With CHGNet 0.3.0 (machine-learned potential), we obtain for corundum-type In2O3 [R-3c] a cell volume per atom of 13.3 A^3/atom. In experiments on In2O3 (R-3c), the volume is 12.61 Å³/atom (diffraction).